{"formula": "monoclinic ZrSSe", "sg": "P21/m", "case": "+1.5% biaxial strain in the (100) plane", "xc": "rVV10", "calculated lowest direct band-gap energy E_dir [eV]": 0.693}
{"formula": "rhombohedral SiBr3", "sg": "R-3", "case": "at 4 GPa", "xc": "HSE06+D3", "calculated lowest direct band-gap energy E_dir [eV]": 5.219}
{"formula": "orthorhombic SnSiGe2", "sg": "Pmm2", "xc": "HSE06", "remark": "doubtful: the gap is so narrow that the bands may be crossed or inverted", "calculated lowest direct band-gap energy E_dir [eV]": 0.458}
{"formula": "monoclinic Cd3In3P3Se2S", "sg": "Cm", "case": "at 1.5 GPa", "xc": "WC", "calculated lowest direct band-gap energy E_dir [eV]": 0.496}
{"formula": "rhombohedral TlHF2", "sg": "R-3m", "case": "+0.5% uniaxial strain along [0001]", "xc": "HSE06", "calculated lowest direct band-gap energy E_dir [eV]": 5.631}
{"formula": "Mg5STe4", "sg": "I-4", "xc": "HSE06", "calculated lowest direct band-gap energy E_dir [eV]": 3.253, "hole effective mass (harmonic mean over directions) [m0]": 0.599, "GH [GPa]": 14.78, "isotropic Young's modulus in the Voigt–Reuss–Hill (VRH) scheme [GPa]": 39.54, "stiffness matrix element C11 [GPa]": 56.96, "stiffness matrix element C12 [GPa]": 30.40}
{"formula": "triclinic AlBr2I", "sg": "P-1", "case": "at 2 GPa", "xc": "LDA", "calculated lowest direct band-gap energy E_dir [eV]": 2.563}
{"formula": "rhombohedral PbHfO3", "sg": "R3m", "case": "-2.25% biaxial strain in the (0001) plane, other dimensions held", "xc": "N12-SX", "calculated lowest direct band-gap energy E_dir [eV]": 4.249, "lab value": "unstrained PbHfO3 (perovskite, Pbam): band gap 3.4 eV (optical measurement)"}